TaMoN in P4/nmm | DFT (PBEsol) | density of states N(E) averaged over approximately E_F ± 0.2 eV 0.266 states/eV per atom | orientationally averaged unscreened plasma frequency 5.657 eV | in-plane Drude plasma frequency 6.737 eV | intraband plasma energy for polarisation parallel to the c axis 2.292 eV | ρ × λ (directional average) 12.77 10⁻¹⁶ Ω m² | bulk resistivity × MFP, basal plane 9.068 10⁻¹⁶ Ω m²
GeSi3 in P3m1, +1.6% uniaxial strain along [0001] | DFT (PBE) | strain averaged over the two transverse directions -0.207 %
SrTiO3 in Amm2 | GW (G₀W₀@PBE) | calculated E_gap 3.6 eV; vs measured: SrTiO3 (perovskite, Pm-3m): band gap 3.3 eV
In3As2Sb in P3m1 | MACE-MPA-0 (machine-learned potential) | G_VRH 18.04 GPa | Hill Young's modulus E_H 47.89 GPa | second-order elastic constant C11 76.41 GPa | second-order elastic constant C12 34.01 GPa | second-order elastic constant C13 28.75 GPa | second-order elastic constant C33 79.90 GPa